First-principles data

At the LDA level, BeO in F-43m shows an average volume per atom of 7 Å^3/atom. Experimentally, BeO (P63mc) has a volume of 6.90 Å³/atom (diffraction). At the PET-OMat-S (machine-learned potential) level, B2 In1 P3 in Cmcm (remark: doubtful: it relaxed to a cell whose proportions differ from the given one's by over 8%) shows an average volume per atom of 20 Å^3/atom. At the SevenNet-l3i5 (machine-learned potential) level, TlSe-type TlInS$_{2}$ (remark: without LO-TO splitting) shows a highest-frequency Γ mode without LO–TO splitting of 304 cm^-1. At the r²SCAN+D3(BJ)-ATM level, GeSSe in P3m1 (remark: without LO-TO splitting) shows a highest-frequency Γ mode without LO–TO splitting of 364 cm^-1.